DFT results

- WMoSe2Te2 [Pm], sheet, 1 layer: rev-vdW-DF2 electron affinity 3.84 eV
- PbSnSe2 (11-20) surface [R-3m], 8.7 Å thick film: DFT-PBE surface energy per unit area 0.20 J m-2
- wurtzite gallium phosphide (10-10) surface, 10.1 Å thick film: GLLB-SC calculated band-gap energy 2.39 eV; vs lab value: GaP (wurtzite, P63mc): band gap = 2.13 eV (nanostructure, 4 K)
- Hf2TiCN2 [P3m1], phosphorus substitutional on carbon, 1 of 4 replaced: DFT-r2SCAN lattice parameter a 3.224 Å, lattice parameter c 7.759 Å, average distance from the dopant site to its 6 nearest neighbors 2.398 Å, ΔV_atom/V_atom 3.959 %